{"formula": "Y2NiMnO6", "sg": "P21/c", "xc": "r2SCAN+U", "shear elastic modulus [GPa]": 93, "E-modulus [GPa]": 240}
{"formula": "KInCr2O8", "sg": "R-3", "xc": "r2SCAN", "bulk modulus B [GPa]": 25}
{"formula": "Y2AlGe3", "sg": "Pnma", "xc": "r2SCAN", "spin polarization of the current (negative for minority spin) [%]": 0.00, "minimum plasma frequency over all directions [eV]": 1.97, "ωp (maximum over directions) [eV]": 4.03, "product of bulk resistivity and electron mean free path [10⁻¹⁶ Ω m²]": 28.7, "ρ × λ (best axis) [10⁻¹⁶ Ω m²]": 15.7, "ρ × λ (worst-case axis) [10⁻¹⁶ Ω m²]": 56.4}
{"formula": "Al4TiO8", "sg": "C2/m", "xc": "r2SCAN+rVV10", "density [g/cm^3]": 3.59, "energy relative to the most stable decomposition products [meV/atom]": 33, "cohesive energy (E_coh) [eV/atom]": 6.62}
{"formula": "Sc3GeTe2(01-12) surface", "sg": "R-3m", "xc": "r2SCAN", "WF [eV]": 3.94}
{"formula": "barium digermanate (BaGe2O5)", "sg": "Cmce", "xc": "HSE06, of the electrons alone, at long wavelengths", "birefringence δ": 0.085, "index of refraction": 1.895}
{"formula": "Li2ZnSnSe4(001) surface", "sg": "I-42m", "xc": "r2SCAN+rVV10", "ionization potential (IP) [eV]": 4.57}
{"formula": "Ca3SnSe4", "sg": "R-3m", "xc": "r2SCAN+rVV10", "magnetization M [μ_B/atom]": 0.00}
{"formula": "calcite-type GaBO3", "sg": "R-3c", "case": "carriers: electrons", "xc": "PBEsol, with HSE06's band energies", "percentage of n-type resistivity due to acoustic-phonon scattering, rounded to the nearest 5% [%]": 5, "electron density-of-states effective mass (HSE06) [m0]": 0.67}
{"formula": "Y2SeS2", "sg": "Immm", "xc": "phonons at Γ and the response to a field (r2SCAN+rVV10)", "AMSET input static dielectric constant ε0": 13.1, "ħω_po [meV]": 36}
{"formula": "chalcopyrite-type zinc silicon phosphide", "xc": "r2SCAN", "density [g/cm^3]": 3.42, "energy relative to the most stable decomposition products [meV/atom]": -159, "experiment": "density = 3.35 g/cm³ (298 K, pycnometry)"}
{"formula": "Y7ScO12", "sg": "C2/c", "xc": "r2SCAN0", "formation energy [eV/atom]": -3.91}
{"formula": "L-LiTa3O8(001) surface", "xc": "r2SCAN", "surface energy [J/m^2]": 0.95}
{"formula": "A15 Ti3Hg", "xc": "r2SCAN", "magnetization M [μ_B/atom]": 0.00}
{"formula": "α-samarium(III) sulfide", "xc": "r2SCAN", "remark": "4f moments left out", "magnetization M [μ_B/atom]": 0.00}
{"formula": "cubic BaMoO3", "xc": "PBEsol", "calculated band gap Eg [eV]": 0.00}
{"formula": "Cs2AgNbTe4(001) surface", "sg": "Fddd", "xc": "r2SCAN+rVV10", "ionization potential (IP) [eV]": 4.43}
{"formula": "HfFe2Si2(001) surface", "sg": "Pbcm", "xc": "r2SCAN", "surface energy [J/m^2]": 1.91}
{"formula": "KGe2N3", "sg": "Cmc21", "xc": "r2SCAN", "optical dielectric constant calculated with r2SCAN": 4.86}
{"formula": "3C-silicon carbide", "xc": "HSE06", "atomic volume [Å³ per atom]": 10.3, "experiment": "volume = 10.35 Å³/atom (diffraction)"}
{"formula": "TaRhGe", "sg": "Pnma", "xc": "r2SCAN", "intermediate-to-maximum principal plasma frequency ratio": 0.85, "solar absorptance of a flat surface [%]": 44, "visible light transmission (VLT) at 200 nm film thickness [%]": 0.00, "−ε1/ε2 at 555 nm": 0.00, "R(555 nm) [%]": 54, "difference in reflectivity between polarization directions at a wavelength of 555 nm [points]": 11}
{"formula": "stannite-type Cu2CdSiTe4", "xc": "AMSET without the carriers' screening of phonons (r2SCAN's bands fitted to HSE06's, with spin-orbit coupling)", "n-type Seebeck coefficient S (10¹⁹ cm⁻³, 600 K, AMSET) [μV/K]": -289, "polar optical phonon scattering rate of electrons in the pure crystal at 600 K [per ps]": 31.2}
{"formula": "YMoN2", "sg": "Pnma", "case": "(012) surface", "xc": "r2SCAN", "surface energy [J/m^2]": 1.83}
{"formula": "Zr4AlN2", "sg": "Cmcm", "xc": "PBEsol", "electron-phonon resistivity at 300 K [μΩ-cm]": 35.7}
{"formula": "silver metasilicate (Ag2SiO3)", "sg": "Cmc21", "xc": "r2SCAN", "density [g/cm^3]": 6.01, "energy relative to the most stable decomposition products [meV/atom]": 43, "cohesive energy (E_coh) [eV/atom]": 4.70, "experiment": "Ag2SiO3 (orthorhombic, P212121): density = 6070 kg/m³"}
{"formula": "Mg3FeO4", "sg": "C2/m", "xc": "r2SCAN+U", "largest atom-resolved magnetic moment [μ_B]": 3.42, "saturation magnetization [T]": 0.00, "energy of the lowest non-ferromagnetic order relative to the ferromagnetic state [meV per magnetic atom]": -12}
{"formula": "TlY3O6", "sg": "R-3", "xc": "r2SCAN", "BTE-calculated LTC along the a axis at room temperature using r2SCAN [W m⁻¹ K⁻¹]": 7.26, "κph(300 K) parallel to b from the Peierls–Boltzmann equation at the r²SCAN level [W m⁻¹ K⁻¹]": 7.26, "κph ∥ c (300 K, BTE, r2SCAN) [W m⁻¹ K⁻¹]": 6.65, "Λ50 at room temperature (phonon BTE, r2SCAN) [nm]": 95.6, "direction-averaged phonon thermal conductivity of the isotopically pure crystal at room temperature from the Boltzmann transport equation with r2SCAN [W m⁻¹ K⁻¹]": 7.06, "τ_4ph⁻¹/τ_tot⁻¹ for heat-carrying modes (r2SCAN-BTE, T = 300 K) [%]": 3.2}
{"formula": "ZrNi3Zn9", "sg": "C2/m", "xc": "r2SCAN", "formation energy [eV/atom]": -0.26}
{"formula": "KYTe2(0001) surface", "sg": "R-3m", "xc": "r2SCAN", "surface energy [J/m^2]": 0.42}
{"formula": "barium monoferrite (BaFe2O4)", "sg": "Cmc21", "xc": "HSE06", "calculated direct band gap [eV]": 4.69}
{"formula": "CsSnS3", "sg": "P-1", "xc": "DD-r2SCANH with spin-orbit coupling", "Eg^dir − Eg (DD-r2SCANH) [eV]": 0.04}
{"formula": "lithium niobite (LiNbO2)", "sg": "P63/mmc", "xc": "HSE06, on the structure from r2SCANh", "ε∞ (HSE06)": 8.12}